crystal; symmetry; case; functional; remark; theoretical E_gap [eV]; observed
tetragonal ordered Na₀.₅Li₀.₅AgSe; No. 99; -; DFT (PBEsol); doubtful: the gap is so narrow that the bands may be crossed or inverted; 0.08; -
2H-CuGaO2; P63/mmc; -; HSE03; -; 2.19; CuGaO2 (delafossite): optical gap 3.6 eV (direct absorption edge)
tetragonal Li₂CrCoP₂; No. 115; -; SCAN; doubtful; 0.00; -
rhombohedral calcium cyanamide; No. 166; -; GW (G0W0@PBE); -; 5.46; -
alpha-Si3N4; P31c; -; GFN1-xTB (tight binding); -; 5.15; optical gap 5.6 eV (powder, diffuse reflectance edge)
Ru3RhCo2Al6; Cmmm; +0.8% biaxial strain in the (001) plane; DFT (PBEsol); -; 0.00; -
hexagonal lead sulfide; No. 194; from an initial WZ structure; GW (G0W0@PBE); -; 1.95; PbS (cubic, Fm-3m): band gap 0.41 eV (298 K)
AgO4I; I-42m; +2% biaxial strain in the (001) plane; GW (G0W0@PBE); -; 1.83; unstrained AgO4I (I41/a): band gap 1.69 eV (direct)
ZnInGaTe4; C2; +3% biaxial strain in the (001) plane, other dimensions held; DFT (r2SCAN); -; 1.13; -
orthorhombic Sr₃Ni₂O₅; No. 71; -2.4% biaxial strain parallel to (100); vdW-DF2; -; 0.00; -
monoclinic Na₃WN₃; No. 9; +1.5% biaxial strain parallel to (010); PBE0@PBE; -; 3.47; -
rhombohedral LuIn₂GaO₆; No. 146; -; PBE0; -; 4.22; -
D022 titanium trialuminide; -; under uniaxial strain of -1.6% in the [110] direction; WC; -; 0.00; unstrained TiAl3 (phase not stated): band gap 0 eV (metallic, no gap)
orthorhombic LaBiAl₂O₆; No. 44; -; GW (G0W0@PBE); -; 4.39; -
trigonal lanthanum aluminate; No. 156; -; HSE03; -; 3.59; LaAlO3 (R-3c): band gap 5.6 eV (single crystal, optical measurement)
rhombohedral HfSn₃S₈; No. 166; +0.5% biaxial strain parallel to (0001); PBE0@PBE; -; 2.25; -